First-principles data

formula & symmetry & method & volume [Å³/atom] & expt. \\
\hline
orthorhombic Ca1 Na1 O4 P1 & Pnma & r2SCAN & 13 & Ca1 Na1 O4 P1 (Pna21): volume 12.04 Å³/atom (diffraction) \\
Ba3Sr4Ge13 & P21/m & PBEsol & 26 & - \\
orthorhombic Al2 Be1 Ge1 O6 & Pnma & r2SCAN & 8 & - \\
monoclinic scandium hafnium phosphide Sc$_2$Hf$_3$P$_6$ & C2/m & r2SCAN & 20 & - \\
Pb3NdAlTi3O12 & Cm & r2SCAN & 13 & - \\
cubic scandium zirconium oxide ScZr$_3$O$_3$ & Pm$\bar{3}$m & r2SCAN & 13 & - \\
rhombohedral magnesium bromide Mg$_7$Br$_{12}$ & R$\bar{3}$ & r²SCAN+rVV10 & 26 & - \\
orthorhombic zinc uranium oxide ZnUO$_4$ & Cmmm & r²SCANh & 12 & - \\
tetragonal Ca8 Li16 O32 Si7 & I$\bar{4}$2m & HSE06 & 10 & - \\
Pt2Br3F5 & P21 & rev-vdW-DF2 & 19 & - \\
MgPoF6 & R-3 & r2SCAN & 15 & - \\
monoclinic Nb$_{20}$Co$_3$Pt$_6$Al intermetallic & Pm & r2SCAN & 17 & - \\